Computed values

At the DFT (r2SCAN) level, TaNbPd (P4/nmm) shows a heat of formation of -0.27 eV atom⁻¹.
According to mBEEF, HfWSi (Pnma) (remark: doubtful: it includes the strain energy of another functional's geometry) has a heat of formation of -0.57 eV atom⁻¹.
According to hybrid DFT (HSE06), Ti4CuTe8 (F-43m) has a heat of formation of -0.74 eV atom⁻¹.
At the PBEsol+D3(BJ) level, RbCu2I3 (Pnma) (remark: doubtful: it includes the strain energy of another functional's geometry) shows a heat of formation of -0.79 eV atom⁻¹.
According to DFT-PBEsol, CaTiN2 (Pmmn) has a heat of formation of -1.53 eV atom⁻¹.
According to rev-vdW-DF2, Pt2Ga2Al (P-3m1) (remark: doubtful: it includes the strain energy of another functional's geometry) has a heat of formation of -0.69 eV atom⁻¹.
According to rev-vdW-DF2, SnGeSe3 (P21/c) has a heat of formation of -0.32 eV atom⁻¹.
According to MACE-MPA-0 (machine-learned potential), K2Na2PdPtAs4 (C2/m) has a heat of formation of -0.49 eV atom⁻¹.
According to PET-OMat-S (machine-learned potential), Sr3Bi2 (R-3) has a heat of formation of -0.89 eV atom⁻¹.
According to TM, MgAg2GeO4 (I-4) (remark: doubtful: it includes the strain energy of another functional's geometry) has a heat of formation of -1.37 eV atom⁻¹.
At the SG4 level, Ba2MgAu6Si (R-3m) (remark: doubtful: it includes the strain energy of another functional's geometry) shows a heat of formation of -0.48 eV atom⁻¹.
According to DFT (r2SCAN), AlSiCN (P3m1) has a heat of formation of -0.96 eV atom⁻¹.
According to PET-OMat-S (machine-learned potential), Mg2Y3Au3In (Amm2) has a heat of formation of -0.74 eV atom⁻¹.
At the DFT (LDA) level, Cu8P (I4/mmm) (remark: doubtful: it includes the strain energy of another functional's geometry) shows a heat of formation of 0.00 eV atom⁻¹.
At the DFT-PBEsol level, YSnSbO6 (P-31m) shows a heat of formation of -2.22 eV atom⁻¹.
At the hybrid DFT (HSE06) level, Sr2Pt2Sn (C2/c) (remark: doubtful: it includes the strain energy of another functional's geometry) shows a heat of formation of -0.95 eV atom⁻¹.
At the DFT-PBEsol level, Rb2NaAs (P63/mmc) shows a heat of formation of -0.33 eV atom⁻¹.
At the hybrid DFT (HSE06) level, BaGaF5 (C2/c) shows a heat of formation of -3.35 eV atom⁻¹.
According to hybrid DFT (HSE06), PdNi2InSb (P3m1) (remark: doubtful: it includes the strain energy of another functional's geometry) has a heat of formation of -0.35 eV atom⁻¹.
At the DFT-PBEsol level, Fe3Pt2Ni5 (P2/m) shows a heat of formation of -0.06 eV atom⁻¹.
According to DFT (LDA), AgSbH6 (Fm-3m) (remark: doubtful: it includes the strain energy of another functional's geometry) has a heat of formation of 0.27 eV atom⁻¹.
At the revTPSS level, Cu2SnS2Se (Cmc21) (remark: doubtful: it includes the strain energy of another functional's geometry) shows a heat of formation of -0.23 eV atom⁻¹.
According to hybrid DFT (HSE06), Y8C3NSe4 (R-3m) has a heat of formation of -1.53 eV atom⁻¹.
Experiment gives IrF3 (R-3c) a formation enthalpy of -1.312 eV/atom (0 K). At the DFT-PBEsol level, IrF3 (R-3c) shows a heat of formation of -1.25 eV atom⁻¹.
At the BEEF-vdW level, Ir3B2 (Fdd2) (remark: doubtful: it includes the strain energy of another functional's geometry) shows a heat of formation of -0.15 eV atom⁻¹.
At the PET-MAD-S 1.6+D3(BJ) (machine-learned potential) level, Hf2ZrS4Se2 (C2) shows a heat of formation of -1.78 eV atom⁻¹.
At the r2SCAN+SOC level, Sc3Zn2Ga (P4/mmm) shows a heat of formation of -0.51 eV atom⁻¹.
According to MS-B86bl, L12 AgCu3 (Pm-3m) (remark: doubtful: it includes the strain energy of another functional's geometry) has a heat of formation of 0.08 eV atom⁻¹.
At the DFT (LDA) level, IrPdGe2 (Pmn21) (remark: doubtful: it includes the strain energy of another functional's geometry) shows a heat of formation of -0.46 eV atom⁻¹.
At the BEEF-vdW level, Ca3Ni2Sn4 (C2/m) (remark: doubtful: it includes the strain energy of another functional's geometry) shows a heat of formation of -0.47 eV atom⁻¹.
According to SevenNet-0 (machine-learned potential), Ba4InO (I41/a) has a heat of formation of -1.02 eV atom⁻¹.
According to DFT (r2SCAN), Nb4Co3RuAl2 (C2) has a heat of formation of -0.20 eV atom⁻¹.